Computed values

[DFT (PBE)] β-Li3PO4 [Pmn2_1]: ΔE_f = -2.44 eV atom⁻¹; vs measured: formation enthalpy -2096 kJ/mol (powder, 298.15 K, evaluated thermochemical data)
[DFT (PBEsol)] InGaPBi [Cm]: mean atomic volume = 28.1 Å^3/atom